First-principles data

cubic TiPbO3, starting symmetry: Pmmm by GW (G₀W₀@PBE) → theoretical smallest direct gap 2.842 eV
ordered In0.5Ga0.5P (#31), ε = +2% along [100], all other strain components zero by PBEsol → theoretical smallest direct gap 0.897 eV; vs observed: unstrained In0.5Ga0.5P (alloy, F-43m): band gap = 1.9 eV (295 K)
AlBiO3 (#160), ε_biax = +1.5% in the (0001) plane, all other strains zero by LDA → theoretical smallest direct gap 2.538 eV
MgZn2O3 (P3m1), +1.5% biaxial strain in the (0001) plane by vdW-DF-C09 → theoretical smallest direct gap 1.301 eV; vs observed: MgZn2O3 (alloy, P63mc): band gap = 3.99 eV (film, optical transmission)
Sc2O2Se (#139), at a pressure of 9 GPa by GW (G₀W₀@PBE) → theoretical smallest direct gap 3.553 eV
PbS (#225), fixed BaS cell by PBEsol → theoretical smallest direct gap 0.854 eV; vs observed: unstrained PbS (rocksalt, Fm-3m): smallest direct gap = 0.41 eV (300 K, direct)
AlScLa2O6 (#123), at a pressure of 3 GPa by HSE06 → theoretical smallest direct gap 4.379 eV
ZrS3 (#11) by r2SCAN+rVV10 → theoretical smallest direct gap 1.538 eV; vs observed: smallest direct gap = 2.57 eV (ZrSe3 type, single crystal, E perpendicular to b, optical absorption)